Calculations on Hf1 N3 Ti1 Zr1 (Imm2) with DFT (PBEsol) yield a volume of 10.9 Å3/atom.

Measurements on SiO2 (phase not stated) find a mean surface energy of 0.287 J/m². Calculations on the α-cristobalite SiO2 (001) surface (5.3 Å thick film) with DFT (r2SCAN) yield a surface energy γ of 2.22 J m-2.

Measurements on Al2Au (Fm-3m) find a formation enthalpy of -0.437 eV/atom (298 K). With DFT-LDA, we obtain for purple plague (Al2Au) (Fm-3m) (remark: doubtful: it includes the strain energy of another functional's geometry) a heat of formation of -0.49 eV/atom.

Calculations on Bi substituting for Co in CoNi2S4 (I41/amd) (1 in 4) with DFT (PBE) yield a DOS near EF (about ±0.4 eV) of 0.627 states/eV per atom, a spin polarization around the Fermi energy of -1.60 %, a net spin magnetization integrated over the cell of 0.632 μ_B and a maximum local spin moment of 0.610 μ_B.

Calculations on the Mg1 O4 Zn3 (010) surface (Amm2) (3.9 Å thick film) with AM05 yield a work function of 4.92 eV.

With HSE06@PBE, we obtain for a 2D sheet of HgI2-type ZnCl2 (1 monolayer) an ionization potential of 8.83 eV.

Calculations on Co3 Fe2 Ni2 Pt1 (Pmmm) with DFT (PBEsol) yield a heat of formation of -0.07 eV/atom.

Calculations on In4 S1 Se2 Te1 (Cm) with rVV10 yield a me* of 0.09 m_e.

In experiments on Mo1 S1 Se1 (P3m1), the optical gap is 1.78 eV (film, 1 layer, 0 K, photoluminescence of the neutral exciton). Calculations on a 2D sheet of Mo1 S1 Se1 (P-3m1) (1 monolayer) with optB88-vdW yield a calculated band-gap energy of 1.67 eV.

Calculations on the Au1 Ga1 Li2 (110) surface (F-43m) (6.5 Å thick film) with DFT-LDA yield a work function of 3.98 eV.

Calculations on AlGaAs2 (P3m1) with GFN1-xTB (tight binding) yield a highest zone-center phonon frequency of the computed cell of 321.3 cm-1.

With optB86b-vdW, we obtain for the (100) surface of Cu2Sb-type MnAlGe (P4/nmm) (3.8 Å film) (remark: doubtful: it includes the strain energy of another functional's geometry) a surface energy γ of 1.64 J m-2.

Calculations on the point defect Vac(C) (q = 0) (site 5 of 8) in C8 Si7 Sn1 (Cm) (32-atom supercell, referenced to the pure elements) with LAK (remark: doubtful: it includes the strain energy of another functional's geometry) yield an energy of formation of 5.17 eV.

With WC, we obtain for O substituting for N in rock-salt HfN (Fm-3m) (1 in 16) a DOS near EF (about ±0.4 eV) of 0.281 states/eV per atom.

With DFT (PBE), we obtain for the point defect Vac(Te) (q = 0) (site 2 of 4) in a sheet of As1 Br1 Sb4 Te4 (20-atom supercell, referenced to the pure elements) (remark: doubtful: it includes the strain energy of another functional's geometry) an energy of formation of 1.15 eV.

With DFT (PBEsol), we obtain for the Fe (001) surface (Fm-3m) (5.5 Å thick film) a DOS near EF (about ±0.2 eV) of 0.804 states/eV per atom, a spin polarization around the Fermi energy of -26.73 % and a maximum local spin moment of 2.562 μ_B.

With DFT (PBE), we obtain for As1 Ga1 In1 P1 (R3m) (remark: doubtful: it includes the strain energy of another functional's geometry) a heat of formation of -0.25 eV/atom.

With PBE+D3(BJ), we obtain for a 2D sheet of S2 Ti1 (P-3m1) (2L) (remark: doubtful: the average over energy may be far from the value at the Fermi level itself, and can even change the other way) a DOS near EF (about ±0.2 eV) of 0.140 states/eV per atom.

Calculations on the point defect N(O) (site 2 of 4) in Hf1 O4 Zr1 (Pc) (6.25% N doping) with DFT (r2SCAN) yield a net spin magnetization integrated over the cell of 1 μ_B and a maximum local spin moment of 0.510 μ_B.

Calculations on the O4 Si1 Sn1 (001) surface (P-42_1m) (11.9 Å thick film) with r2SCAN+D3(BJ)-ATM (remark: doubtful: it includes the strain energy of another functional's geometry) yield a surface energy γ of 2.92 J m-2.

With DFT (PBEsol), we obtain for the Co1 Fe1 (11-20) surface (R-3m) (7.4 Å thick film) (remark: doubtful) a DOS near EF (about ±0.2 eV) of 1.167 states/eV per atom and a spin polarization around the Fermi energy of -66.44 %.

Calculations on the (100) surface of Ge4S3Se5 (C2) (10.2 Å film) with PBE0@PBE yield an E_vac − E_CBM of 3.78 eV.

With DFT-LDA, we obtain for the point defect H(i) (q = 0) in Ga4 S2 Se1 Te1 (P3m1) (32 atoms per supercell) a calculated largest energy gap near the Fermi level of 0.235 eV and a calculated occupied-unoccupied gap of 0.000 eV.

With DFT (PBE), we obtain for Ba1 F4 Sr1 (R-3m) a volume of 18.6 Å3/atom.

Calculations on BiSbSeTe2 (R3m) with hybrid DFT (HSE06) yield a calculated band-gap energy of 0.47 eV.

Calculations on the Cd4 Hg1 Te5 (100) surface (Imm2) (9.2 Å thick film) with DFT (PBEsol) yield a mean nearest-neighbour distance of 2.772 Å, a film thickness (nucleus to nucleus) of 7.438 Å and a minimum atomic pair distance r_min of 2.762 Å.

Calculations on the point defect Vac(Cu) (q = 0) (next to 2 O) in Cu8 O3 S1 (P-42m) (24 atoms per supercell) with DFT (PBEsol) (remark: doubtful) yield a net spin magnetization integrated over the cell of 0.041 μ_B and a maximum local spin moment of 0.005 μ_B.

Calculations on As4 Ga5 P1 (R3m) with PET-OMat-S (machine-learned potential) yield a bulk modulus K of 63 GPa.

Measurements on bulk La2O3 (P-3m1) find a band gap of 6.0 eV (approximate). With DFT-LDA, we obtain for the hexagonal La2O3 (0001) surface (P-3m1) (6.0 Å thick film) a calculated band-gap energy of 3.80 eV.

With WC, we obtain for Ni2B (I4/mcm) a DOS near EF (about ±0.2 eV) of 0.606 states/eV per atom.

Calculations on Al6PAs5 (Pm) with DFT (PBEsol) yield a heat of formation of -0.45 eV/atom.

In experiments on TiO2 (anatase, I41/amd), the band gap is 3.2 eV. With hybrid DFT (HSE06), we obtain for TiO2 (Pnma) a calculated band-gap energy of 4.83 eV.